tetragonal AlBP2 (space group P-4m2, No. 115) (biaxial ε_∥ = -0.5%, (001) plane) was studied in HSE06, where its calculated direct gap E_g,dir equals 1.582 eV.
Within rSCAN, tetragonal CsLiTe (space group P4/nmm, No. 129) is found to have a calculated direct gap E_g,dir of 2.706 eV.
Within vdW-DF3-opt2, InAlSb2 (space group Pmn21) is found to have a calculated direct gap E_g,dir of 0.247 eV.
Within r2SCAN, tetragonal Ba2LaTaO6 (space group I4/m, No. 87) is found to have a calculated direct gap E_g,dir of 4.242 eV.
rhombohedral GeSe (space group R-3m, No. 166) (strained +1.2% in shear between [1-100] and [11-20]) was studied in HSEsol (remark: doubtful: the gap is so narrow that the bands may be crossed or inverted), where its calculated direct gap E_g,dir equals 0.356 eV. As measured, unstrained GeSe (Pnma) has a smallest direct gap of 1.15 eV (single crystal, room-temperature absorption).
monoclinic BiInO3 (space group Cm, No. 8) was studied in PBEsol, where its calculated direct gap E_g,dir equals 2.878 eV.
Within N12-SX, Zn2As3Br (space group C2/c) is found to have a calculated direct gap E_g,dir of 2.394 eV.
Within HISS, monoclinic Cd3HgZn2Te6 (space group Cm, No. 8) (biaxial ε_∥ = +3%, (100) plane) is found to have a calculated direct gap E_g,dir of 1.512 eV, a strain energy of 9.146 meV per atom and a mean in-plane stress σ_∥ (positive = tensile) of 1.466 GPa.
Within PBEsol, tetragonal LiCuSc2Se4 (space group I-42m, No. 121) (strained +3.6% in shear between [100] and [001]) is found to have a calculated direct gap E_g,dir of 1.562 eV.
Within PBEsol+D3(BJ), NaCdP (space group P63/mmc) (remark: doubtful: it relaxed to a cell whose proportions differ from the given one's by over 8%) is found to have a calculated direct gap E_g,dir of 0.544 eV.
trigonal HfZr4S3Se7 (space group P3m1, No. 156) (uniaxially strained by +2% along [11-20]) was studied in PBEsol0, where its calculated direct gap E_g,dir equals 2.105 eV.
monoclinic WMoSe4 (space group Cm, No. 8) (at p = 2 GPa) was studied in HSE06+D3, where its calculated direct gap E_g,dir equals 1.799 eV. Experiment gives WMoSe4 (alloy, P63/mmc) at ambient pressure a smallest direct gap of 1.6 eV (80 K, reflectance).
orthorhombic GaTaO4 (space group Cmmm, No. 65) (uniaxially strained by +3% along [100]) was studied in r2SCAN, where its calculated direct gap E_g,dir equals 2.349 eV.
zircon-type LuVO4 (at p = 6 GPa) was studied in LDA, where its calculated direct gap E_g,dir equals 2.989 eV. When LuVO4 (I41/amd) at ambient pressure is measured, the band gap is 3.8 eV (single crystal).
orthorhombic perovskite SrZrO3 (space group Pnma, No. 62) (strained +6.75% in shear between [010] and [100]) was studied in HSE06, where its calculated direct gap E_g,dir equals 5.146 eV.
Within LC-ωPBE, SnZrSi2O7 (space group C2) is found to have a calculated direct gap E_g,dir of 9.091 eV.
rhombohedral KTlI2 (space group R3m, No. 160) was studied in LDA, where its calculated direct gap E_g,dir equals 2.477 eV.
Lu2Hf2O7 pyrochlore was studied in DD-RSH-CAM, where its calculated direct gap E_g,dir equals 5.613 eV.
Within HSE06, monoclinic Tl2GeSeTe (space group P2_1/m, No. 11) is found to have a calculated direct gap E_g,dir of 0.973 eV.
tetragonal Zn2SnSe4 (space group I-4, No. 82) was studied in RS-DDH, where its calculated direct gap E_g,dir equals 1.750 eV.
K2LiGaF6 (space group Fm-3m) was studied in DD-r²SCANH, where its calculated direct gap E_g,dir equals 12.98 eV.
triclinic Sc4La3BiO12 (space group P1, No. 1) (biaxially strained by +2% in the (001) plane, cell otherwise fixed) was studied in mBEEF, where its calculated direct gap E_g,dir equals 3.890 eV.
hexagonal SrHOBr (space group P6_3mc, No. 186) (fixed SrHOCl cell) was studied in PBEsol, where its calculated direct gap E_g,dir equals 4.752 eV.
Within HSE06, cubic AgIF6 (space group Fm-3m, No. 225) is found to have a calculated direct gap E_g,dir of 4.111 eV.